CsCl-type LiPd [Pm-3m], (110) surface, 4.2 Å film
functional: revPBE
computed band-gap energy: 0.0 eV

ZrTiC2 [R-3m]
functional: PET-OMAD-S (machine-learned potential)
formation energy per atom: -0.9 eV atom⁻¹

orthorhombic Ta₃N₅(001) surface, 10.3 Å thick
functional: PBE
valence band maximum below the vacuum level: 4.8 eV
lab value: Ta3N5 (orthorhombic, Cmcm): ionisation energy 6.2 eV (nanostructure, UPS)

rock-salt BaO [Fm-3m], (001) surface, 13.7 Å film
functional: LDA
valence band maximum below the vacuum level: 3.5 eV
lab value: BaO (Fm-3m): ionisation energy 5 eV (photoemission threshold)

CuPt-ordered GaInAs₂(112̄0) surface [R3m], 10.4 Å thick
functional: PBEsol
E_surf: 0.6 J m⁻²

HfTi4N5 [C2/m]
functional: PBE
lattice parameter along the a axis: 10.12 angstrom
lattice parameter b: 3.058 angstrom
lattice parameter c: 7.476 angstrom

hcp Tc [P63/mmc], (10-10) surface, 14.1 Å film
functional: r2SCAN+rVV10
E_vac − EF: 4.6 eV
lab value: Tc (P63/mmc): work function 4.88 eV (polycrystal)

Al₂Ga₈As₃PSb₆ [P1]
functional: PBE+D3
remark: doubtful: it includes the strain energy of another functional's geometry
formation energy per atom: -0.2 eV atom⁻¹

Co2Al5 [C2/m], (100) surface, 4.2 Å film
functional: WC
computed band-gap energy: 0.0 eV

InSc₅N₆ [C2/m]
functional: r2SCAN
electron effective mass m*: 0.31 m0

In₂SeS [P6₃mc], 2D sheet, 3-layer stack
functional: HSE06@PBE
computed band-gap energy: 1.6 eV

SnC(112̄0) surface [P3m1], 3.5 Å thick
functional: PBEsol
EA: 3.9 eV

AlGa₂Ta, (100)-oriented film, ca. 8 Å thick
functional: optB86b-vdW
mean density of states in a window of roughly ±0.2 eV centred on EF: 0.505 states/eV per atom

Bi4Se3Te3 [Cm]
functional: HSEsol
computed widest DOS gap near the Fermi level EF: 0.578 eV
computed energy separation between the highest filled and lowest empty states: 0.578 eV

InAuTe₂ [P3m1]
functional: PET-OMat-S (machine-learned potential)
remark: without LO-TO splitting
ω_max(Γ): 159 1/cm

SnTiS₄ [P3m1], In_Sn center, substitution level 1/4
functional: SevenNet-0+D3(BJ) (machine-learned potential)
energy of substitution: 0.3 eV

Ga₂YLaO₆ [I4̄2m]
functional: LAK
hole effective mass (harmonic mean over directions): 0.882 m0

CdHgPCl [R3m], sheet, 2 layers
functional: PET-MAD-S 1.6+D3(BJ) (machine-learned potential)
cleaving energy: 0.3 J m⁻²

K₂O [P3̄], N_O center (6-fold site), substitution level 1/9
functional: PBE
avg. dopant–NN distance (6 neighbors): 3.118 angstrom
change in average atomic volume: 3.765 %

SiSSe [P3m1], sheet, 3 layers
functional: HSE06@PBE
computed band-gap energy: 0.9 eV

α-PbO2-type TiO₂(001) surface, 7.4 Å thick
functional: SCAN
computed band-gap energy: 2.5 eV
lab value: TiO2 (Pbcn): band gap 3.18 eV (powder, nanostructure, valence-loss EELS and UV-VIS diffuse reflectance)

Ag₂Li(001) surface [P2/m], 20.7 Å thick
functional: PBEsol
computed band-gap energy: 0.0 eV

ZnMg₅O₆ [C2/m]
functional: PBEsol
formation energy per atom: -2.6 eV atom⁻¹

AgBiMo2O8 [I-4], W substituting for Mo (site 1 of 2), 1 in 4
functional: PBEsol
lattice parameter along the a axis: 5.270 angstrom
lattice parameter c: 11.38 angstrom
avg. dopant–NN distance (4 neighbors): 1.795 angstrom
change in average atomic volume: 0.245 %